| Compound | Symmetry | System | expt. | Method | Remark | Result |
|---|---|---|---|---|---|---|
| InSb3P2As2 | #8 | on the lattice of InGa3P2As2 | - | GAM | - | electronic DOS in a window of about ±0.2 eV centered on the Fermi energy 0.344 states/eV per atom |
| Mn2AlB2 MAB phase | - | +3% biaxial strain in the (001) plane, other dimensions held | unstrained Mn2AlB2 (Cmmm): ordered moment 0.71 μB (for Mn, at 1.6 K, by neutron diffraction) | DFT-LDA | - | electronic DOS in a window of about ±0.2 eV centered on the Fermi energy 0.656 states/eV per atom; DOS spin polarization near EF 14.44 %; maximum spin magnetic moment on a single atom 0.442 μ_B |
| Ti3CuAl2 | P2/m | - | - | DFT (r2SCAN) | - | electronic DOS in a window of about ±0.2 eV centered on the Fermi energy 0.969 states/eV per atom; direction-averaged Drude plasma frequency 3.874 eV; orientationally averaged ρλ figure of merit 10.35 10⁻¹⁶ Ω m² |
| Ge3SSeTe4 | #156 | - | - | BEEF-vdW | doubtful: it relaxed to a cell whose proportions differ from the given one's by over 8% | electronic DOS in a window of about ±0.2 eV centered on the Fermi energy 0.607 states/eV per atom |
| Zn2Ga | #164 | - | - | WC | doubtful: the k-mesh, or the interpolation on it, may be too coarse | electronic DOS in a window of about ±0.2 eV centered on the Fermi energy 0.263 states/eV per atom |
| BaPdCdGa | R3m | +2% uniaxial strain along [0001], other dimensions held | - | DFT (r2SCAN) | - | electronic DOS in a window of about ±0.2 eV centered on the Fermi energy 0.575 states/eV per atom; average vF 5.151 10⁵ m/s; strain energy per atom 1.685 meV per atom; uniaxial stress σ (positive in tension) 1.059 GPa |
| 3R-TaS2 | - | +2% biaxial strain in the (0001) plane | - | rVV10 | - | electronic DOS in a window of about ±0.2 eV centered on the Fermi energy 0.888 states/eV per atom; average vF 2.272 10⁵ m/s; strain energy per atom 12.02 meV per atom; average in-plane stress (σxx + σyy)/2 (tensile > 0) 4.629 GPa |
| Sc2ZrN3 | #71 | -0.5% uniaxial strain along [010] | - | hybrid DFT (HSE06) | - | electronic DOS in a window of about ±0.2 eV centered on the Fermi energy 0.157 states/eV per atom; strain energy per atom 0.409 meV per atom; uniaxial stress σ (positive in tension) -2.294 GPa |
| Hf3Pt2 | #164 | - | - | rSCAN | - | electronic DOS in a window of about ±0.2 eV centered on the Fermi energy 0.885 states/eV per atom |
| PdNiIn2 | #123 | - | - | DFT (r2SCAN) | - | electronic DOS in a window of about ±0.2 eV centered on the Fermi energy 0.357 states/eV per atom; average vF 8.637 10⁵ m/s; direction-averaged Drude plasma frequency 7.188 eV; ωp (basal plane) 7.299 eV; Drude plasma frequency for light polarized along c 6.962 eV; orientationally averaged ρλ figure of merit 8.945 10⁻¹⁶ Ω m² |
| BaCd2AgGe | #107 | - | - | hybrid DFT (HSE06) | - | electronic DOS in a window of about ±0.2 eV centered on the Fermi energy 0.319 states/eV per atom |
| LuHfZr2 | Cmmm | on the lattice of ScHfZr2 | - | WC | - | electronic DOS in a window of about ±0.2 eV centered on the Fermi energy 1.332 states/eV per atom; average vF 4.145 10⁵ m/s |
| SrAu2Zn | #166 | - | - | vdW-DF-cx | - | electronic DOS in a window of about ±0.2 eV centered on the Fermi energy 0.378 states/eV per atom; average vF 8.298 10⁵ m/s |
| PdAu2Sn4 | #166 | +3% uniaxial strain along [0001], other dimensions held | - | r2SCAN+SOC | - | electronic DOS in a window of about ±0.2 eV centered on the Fermi energy 0.407 states/eV per atom; strain energy per atom 7.242 meV per atom; uniaxial stress σ (positive in tension) 3.246 GPa |
| Nb2Co | #140 | -1.5% biaxial strain in the (110) plane | - | hybrid DFT (HSE06) | - | electronic DOS in a window of about ±0.2 eV centered on the Fermi energy 0.587 states/eV per atom; strain energy per atom 4.179 meV per atom; average in-plane stress (σxx + σyy)/2 (tensile > 0) -3.238 GPa |
| Al2LaPtGa | #107 | - | - | DFT (PBEsol) | - | electronic DOS in a window of about ±0.2 eV centered on the Fermi energy 0.495 states/eV per atom; G_Hill 49.33 GPa; E_VRH 127.2 GPa; second-order elastic constant C11 164.5 GPa; second-order elastic constant C12 48.95 GPa; second-order elastic constant C13 78.54 GPa |